Calculated properties

[r2SCAN meta-GGA] KO (Cmce): calculated band gap = 2.96 eV
[r2SCAN meta-GGA] Eu3HgSTe3 (R3m), (11-20) in-plane biaxial strain of +3%: volume = 32.4 Å³ per atom
[GGA-PBEsol] NbRhCo4 (F-43m), ↑↑ spin arrangement (remark: doubtful): density of states within about 0.2 eV of the Fermi level = 1.606 states/eV per atom
[HSE06 hybrid DFT] LiCdAlTe3 (Cm): volume = 31.6 Å³ per atom
[HSE06 hybrid DFT] ZrPo (P63/mmc), uniaxial strain ∥ [1-100]: +1%: density of states within about 0.2 eV of the Fermi level = 0.272 states/eV per atom, energy relative to the unstrained cell = 0.423 meV/atom, uniaxial stress, positive in tension = 0.681 GPa
[GGA-PBEsol] Mg2CdZn4O7 (R3m), uniaxial strain ∥ [0001]: -4.5%: calculated band gap = 0.54 eV
[GGA-PBEsol] YCo3 (R-3m), uniaxial strain ∥ [0001]: +1.6%: calculated band gap = 0.00 eV
[WC] Heusler Co2MnGa (Fm-3m): magnetic moment = 1.02 μB per atom; vs measured: saturation moment per atom 1.01 μB (L21, spontaneous magnetisation at 4.2 or 5 K)
[r2SCAN meta-GGA] Ti3CrN2 (Imma): density of states within about 0.4 eV of the Fermi level = 0.591 states/eV per atom, spin polarisation near the Fermi level = 21.98 %, largest spin moment on one atom = 2.520 μB
[HSE06 hybrid DFT] MgZn4S4Te (Imm2): formation energy = -0.93 eV per atom
[SevenNet-0+D3(BJ) (machine-learned potential)] BeCdSiO4 (I-4): lowest optical phonon at the zone centre (negative if imaginary) = 118.1 cm⁻¹
[r2SCAN meta-GGA] BaCu3O4 (Cmmm): longest distance from Ba to its first shell of neighbours = 2.807 Å
[GGA-PBEsol] C12H30I4N2 (C2/m), under 6 GPa pressure: volume = 8.4 Å³ per atom; vs measured: C12H30I4N2 (C2/m) at ambient pressure: volume 11.72 Å³/atom (295 K, diffraction)
[MGGAC] Co2FeGa (Fm-3m): magnetic moment = 1.28 μB per atom; vs measured: saturation moment per atom 1.292 μB
[HSE12s] AuGeSb (F-43m): density of states within about 0.2 eV of the Fermi level = 0.194 states/eV per atom, mean Fermi velocity = 8.806 10⁵ m/s
[GGA-PBEsol] Cu2CdSiS4 (Pmn21), at 7.5 GPa: volume = 17.4 Å³ per atom; vs measured: Cu2CdSiS4 (Pmn21) at ambient pressure: volume 19.24 Å³/atom (diffraction)